DFT results

We ran LDA on monoclinic Y4GeBiTe2 in P2/m (remark: doubtful: it includes the strain energy of another functional's geometry) and found that its energy of formation is -1.2 eV/atom.

We ran HSE06 on Se substituting for Br in KSrBr3 in R-3 (4.17% Se) and found that its lattice constant a is 7.971 Å, its lattice constant c is 21.95 Å, its mean distance from the doped site to its 4 nearest neighbours is 3.266 Å and its change in volume per atom is 0.363 %.

We ran BEEF-vdW on a neutral Pd-on-Ni antisite in Pt4Pd3Ni in C2/m (32-atom cell) and found that its density of states within about 0.4 eV of the Fermi level is 1.519 states/eV per atom, its spin polarisation near the Fermi level is -17.65 %, its net spin moment of the cell is 7.849 μB and its largest spin moment on one atom is 0.861 μB.

When orthorhombic barium aluminum germanide (BaAl2Ge2) in Fmmm is calculated with optB88-vdW, the density of states within about 0.4 eV of the Fermi level is 0.242 states/eV per atom.

When the (100) surface of Pd8As2P in C2/m (13.5 Å film) is calculated with PBEsol, the work function is 4.8 eV.

We ran PBEsol0 on trigonal Ga3AlNP3 in P3m1 and found that its calculated widest gap near the Fermi level is 0.911 eV and its calculated gap between filled and empty levels is 0.911 eV.

We ran PBEsol on a Pb dopant on a Zr site (15-fold site) in orthorhombic zirconium aluminum sulfide (Zr3AlS) in Cmcm (1/18 substitution) and found that its substitution energy is 2.2 eV.

When tetragonal Fr5HF4(001) in I4/m (12.3 Å thick film) is calculated with r²SCAN+D4, the surface energy is 0.2 J/m2.

When Al substituting for Hg in Rb2K2HgP2 in R-3m (1 in 4) is calculated with BEEF-vdW (remark: doubtful: the moment doesn't fit the electron count, so bands are partly filled on this k-mesh), the net spin moment of the cell is 0.750 μB and the largest spin moment on one atom is 0.018 μB.

We ran PET-MAD-S 1.6 (machine-learned potential) on a neutral interstitial F atom in orthorhombic tantalum tungsten tin sulfide (TaW2SnS8) in Imm2 (24-atom supercell, elemental reference states) (remark: doubtful: it includes the strain energy of another functional's geometry) and found that its defect formation energy is -0.9 eV.

We ran r2SCAN on a neutral Ta-on-Mo antisite in tetragonal intermetallic TaTiMo2Al12 in I4/mmm (32-atom simulation cell) and found that its mean outward shift of the defect site's first shell of neighbours is 0.008 Å and its largest shift of a host atom is 0.018 Å.

We ran r²SCAN+rVV10+SOC on an Y dopant on a Zr site (site 1 of 2) in rhombohedral zirconium cobalt boride (ZrCo3B2) in R-3m (1/6 substitution) and found that its density of states within about 0.4 eV of the Fermi level is 0.534 states/eV per atom.

We ran r2SCAN on a neutral missing Ir atom in tetragonal intermetallic IrCu2Al9 in P4/mmm (48-atom simulation cell) and found that its mean outward shift of the defect site's first shell of neighbours is -0.001 Å and its largest shift of a host atom is 0.245 Å.

We ran PET-OMat-S (machine-learned potential) on alpha-ThCl4 and found that its volume is 28 Å³/atom. As measured, ThCl4 (I41/amd) has a volume of 26.88 Å³/atom (diffraction).

We ran PBEsol on a Nb dopant on a Sc site in rhombohedral intermetallic Sc2MoAl3 in R-3m (1/16 substitution) and found that its density of states within about 0.4 eV of the Fermi level is 0.730 states/eV per atom.

We ran r2SCAN on orthorhombic In2SnTeO8(010) in Cmmm (3.5 Å thick film) and found that its ionization energy is 6.8 eV.